Calculated properties

- CsEr6CI12 [R-3]: r2SCAN+rVV10 volume 35.4 Å³ per atom; vs lab value: volume = 36.84 Å³/atom (diffraction)
- MgPd2Al [P4/mmm]: r2SCAN mean Bader charge (Mg) 1.61 e, mean Bader charge (Pd) -1.59 e, mean Bader charge (Al) 1.58 e
- K3Ba2PaO6 [C2/m]: r2SCAN electrons per atom (filled shells, K 3p) 6.0, band centre from the valence band top (filled shells, K 3p) -12.63 eV, electrons per atom (filled shells, Ba 5p) 5.9, band centre from the valence band top (filled shells, Ba 5p) -10.64 eV, electrons per atom (filled shells, Pa 6d) 1.7, band centre from the valence band top (filled shells, Pa 6d) -2.00 eV
- C18H15Cl3CoN2 [P-1]: r2SCAN+rVV10 electrons per atom (filled shells, C 2p) 2.7, band centre from the valence band top (filled shells, C 2p) -5.58 eV, electrons per atom (filled shells, Cl 3p) 5.6, band centre from the valence band top (filled shells, Cl 3p) -2.43 eV
- Y2Pd2In [Immm]: r2SCAN formation energy -0.88 eV per atom
- AgHgUBr6 [P-31c]: r2SCAN+rVV10 band centre from the valence band top (filled shells, U 5f) -0.30 eV, electrons per atom (filled shells, Br 4p) 5.4, band centre from the valence band top (filled shells, Br 4p) -3.59 eV
- Na3Mn2InS6 [P-1]: r2SCAN formation energy -1.11 eV per atom
- VNiGa2 [P4/mmm]: r2SCAN nearest neighbours (Ni–Ga) 2.62 Å, nearest neighbours (V–Ga) 2.62 Å
- Ti3ON [R3c]: r2SCAN mean interband ε2 from 800 to 2500 nm 33
- KLiThSe3 [Cmcm]: r2SCAN+rVV10 electron mass (along a) 0.56 m_e, electron mass (along b) 0.88 m_e, electron mass (along c) 1.8 m_e
- Ti2Pt9Sn [P4/mmm], 119Sn Mössbauer spectrum: r2SCAN isomer shift against CaSnO3 or SnO2 (Sn) 1.42 mm/s, quadrupole splitting (Sn) -0.34 mm/s, field gradient Vzz (Sn) 4.10 ×10²¹ V/m², field gradient's asymmetry (Sn) 0.00
- La2Ni3CuSb4 [P-4m2]: r2SCAN interband ε2 (0.5 eV) 68, interband ε2 (0.75 eV) 44, interband ε2 (1 eV) 22, interband ε2 (1.25 eV) 16, interband ε2 (1.5 eV) 18, interband ε2 (2 eV) 18
- MnTaO4 [P2/c]: r2SCAN+U distance to the next valence band of its spin 0.56 eV
- BaP2 [Pc]: r2SCAN+rVV10 formation energy -1.02 eV per atom
- Pb5Ge3O11 [P-6]: r2SCAN hole mass (in the ab plane) 10 m_e
- Ba3Sb2O8 [R-3m]: r2SCAN electron mass (in the ab plane) 0.48 m_e, electron mass (along c) 0.40 m_e